Crystal  Symmetry  Method  Average volume per atom [Å3/atom]  lab value
CdCl2-type FeCl2  -  PBE+U  26.1  volume 21.91 Å³/atom (diffraction)
tetragonal BiOBr  P4/nmm  r2SCAN meta-GGA  21.9  volume 20.64 Å³/atom (diffraction)
hexagonal CrSi2  -  revPBE+D3  11.2  volume 12.02 Å³/atom (diffraction)
Heusler SnMnCo2  -  RPBE  13.8  volume 13.57 Å³/atom (diffraction)
gamma-CuTi-type AgTi  -  RPBE  18.1  AgTi (P4/mmm): volume 17.17 Å³/atom (diffraction)
orthorhombic FeErO3  -  HSEsol  10.7  volume 11.15 Å³/atom (diffraction)
C15 Rh2Lu  -  r2SCAN+D3  16.8  volume 16.99 Å³/atom (diffraction)
ZnSc2S4  Fd-3m  r2SCAN meta-GGA  20.6  -
Fe2SrAs2  I4/mmm  PBE0  20.7  volume 19.04 Å³/atom (diffraction)
hcp Co  -  RPBE  11.2  volume 11.08 Å³/atom (diffraction)
Al2Fe3Si4  Cmcm  r2SCAN+D4  12.1  volume 12.81 Å³/atom (293 K, diffraction)
Cu2BaGeS4  P3_121  r2SCAN+D3  21.2  Cu2BaGeS4 (P31): volume 21.65 Å³/atom (diffraction)